DFT results

YZr2Al6 (P6/mmm, No. 191) / hybrid DFT (HSE06) / ΔHf -0.5 eV atom⁻¹
TaV2S5Se (P3m1, No. 156) / rVV10 / net magnetic moment μ 0.2 μB per atom
skippenite (Bi2Se2Te), +3.6% [1-100]/[11-20] shear strain / rVV10 / calculated Eg^dir 0.394 eV [observed: unstrained Bi2Se2Te (alloy, R-3m): band gap 0.25 eV (ARPES at 10-80 K)]
Co3PtN (Pm-3m), +2% biaxial strain in the (001) plane, other dimensions held / DFT-PBEsol (remark: without LO-TO splitting) / highest phonon wavenumber at q = 0 (without LO–TO splitting) 587 1/cm
GeTe2 (P21/c) / HSE06+D3(BJ) / calculated electronic band gap 0.6 eV [observed: GeTe2 (phase not stated): optical gap 0.84 eV (film, annealed at 80 °C, partly crystallised, Tauc plot)]
ordered Hf0.5Zr0.5S1.5Se0.5 (Pm, No. 6), uniaxial strain ε = +2% along [001] / PET-OMat-S+D3(BJ) (machine-learned potential) / lowest ω_opt(Γ) (< 0 if imaginary) 63.17 1/cm
KNS3 (R3m, No. 160) / SOGGA / calculated electronic band gap 0.0 eV
MgCd2F6 (P-31m, No. 162), in the unit cell of MgZn2F6 / DD-RSH-CAM / calculated Eg^dir 10.76 eV